Simulation summary

At the PBEsol level, Mn$_{2}$LaSiN (space group No. 63) (-1.5% uniaxial deformation along [100]) shows a maximum site-projected spin moment of 1.918 μ_B.
At the BEEF-vdW level, Mn$_{3}$Co (space group No. 129) (remark: doubtful) shows a maximum site-projected spin moment of 0.000 μ_B.
At the r²SCAN level, VHfSr$_{2}$O$_{6}$ (space group No. 2) shows a maximum site-projected spin moment of 0.950 μ_B.
According to r²SCAN, V$_{2}$Ba$_{3}$O$_{6}$ (space group No. 139) (remark: doubtful: two programs disagree under PBEsol) has a maximum site-projected spin moment of 1.668 μ_B.
At the rSCAN level, NiK$_{3}$O$_{2}$ (space group No. 136) shows a maximum site-projected spin moment of 0.848 μ_B.
At the r²SCAN level, Ba2LaRuO6 (space group R-3) (+2% uniaxial strain along [0001]) shows a maximum site-projected spin moment of 2.102 μ_B, an energy difference ΔE with respect to the unstrained lattice of 1.762 meV/atom and a uniaxial normal stress (compression negative) of 1.829 GPa. In the lab, unstrained Ba2LaRuO6 (P-1) shows an ordered moment of 1.96 μB (powder, for Ru, neutron diffraction).
At the PBEsol level, ZnMnLa$_{2}$As$_{2}$O$_{2}$ (space group No. 115) shows a maximum site-projected spin moment of 3.527 μ_B, a magnetocrystalline anisotropy per atom (positive favours an easy axis over an easy plane) of -0.019 meV/atom, a magnetocrystalline anisotropy constant K (K > 0 for an easy axis) of -0.166 MJ/m³, an orbital moment m$_{orb}$ of the most strongly magnetic element of 0.026 μ_B and a harmonic average of the effective mass of holes over crystal directions of 0.958 mₑ.
At the HSE06 level, grattarolaite (Fe$_{3}$PO$_{7}$) (remark: not the ground state) shows a maximum site-projected spin moment of 4.256 μ_B. When it is measured, the ordered moment is 4.14 μB (for Fe, at 4.5 K, by neutron diffraction, on a powder).